DFT results

SmCo2Si2 (I4/mmm), (105) face, treated as non-magnetic
functional: DFT (PBEsol)
work function: 3.6 eV

TbHf4N6 (Cmcm)
functional: r2SCAN meta-GGA
volume: 12 Å³ per atom

BaLaGaO4 (P2_12_12_1), (103) face
functional: r2SCAN meta-GGA
remark: with the H2O and NH3 split
adsorption energy of H2O on a metal or metalloid ion less that of NH3: -0.81 eV

NiOs2O6 (P321)
functional: r2SCAN meta-GGA
magnetic moment: 0.1 μB per atom

MgZr2O5 (Cmcm), (100) face
functional: r2SCAN meta-GGA
surface energy: 1.0 J/m²

HgAu2SnTe3S (Cm)
functional: r2SCAN+rVV10
formation energy: -0.1 eV per atom

AgCd2InS4 (I-42m)
functional: r2SCAN meta-GGA
formation energy: -0.7 eV per atom

Ca4IrO6 (R-3c)
functional: r2SCAN meta-GGA
remark: the magnetic order is undecided
largest atomic moment: 0.46 μB
magnetisation: 0.08 T
lead of parallel spins over the best other order: 4 meV per magnetic atom
measured: ordered moment = 0.42 μB (for Ir, taking the moments' arrangement from a calculation, at 4 K, by neutron diffraction, on a powder)